At the PBE, static, by perturbation theory level, rhombohedral ZnAlPS in R3m shows a powder's static d of 17.44 pm/V and a largest static d for like polarisations of 24.62 pm/V.
At the r2SCAN meta-GGA level, Li3Sn in P63/mmc shows a net moment of 0.00 μB per atom.
According to HSE06 hybrid DFT, orthorhombic Cs<sub>2</sub>HfO<sub>3</sub> in Cmcm has a theoretical least direct gap of 5.54 eV.
According to GGA-PBEsol, KNaMgTiO4 in I-4 has an energy of formation of -2.50 eV per atom.
According to r2SCAN meta-GGA, tetragonal SrPt<sub>3</sub>P in P4mm has an energy of formation of -0.93 eV per atom.
According to r2SCAN meta-GGA, orthorhombic Cr<sub>3</sub>GeC in Cmcm has a net moment of 0.00 μB per atom.
According to r2SCAN meta-GGA, β-zirconium fluoride has a net moment of 0.00 μB per atom.
According to r²SCAN+rVV10 with independent particles and r²SCAN+rVV10's gap, at long wavelengths, HfSnTe4 in #31 has a long-wave birefringence by independent particles of 0.637 and a long-wave refractive index by independent particles of 3.56.
According to r²SCAN+rVV10, K2AgP in Cmcm has a volume of 27.4 Å³ per atom. As measured, it has a volume of 28.14 Å³/atom (diffraction).
At the GGA-PBEsol level, orthorhombic LaAl in Cmcm shows a logarithmic mean energy of the phonons that couple of 11.8 meV and a product of λ and the phonons' mean square energy of 64 meV².
According to r2SCAN meta-GGA, monoclinic Th<sub>3</sub>O<sub>4</sub>Br<sub>4</sub> in C2/m has a density of 6.41 g/cm³, an energy above competing phases of 45 meV/atom and a cohesive energy of 6.31 eV/atom.
According to r2SCAN meta-GGA, Cs2TeSeS in #8 has an energy of formation of -0.99 eV per atom.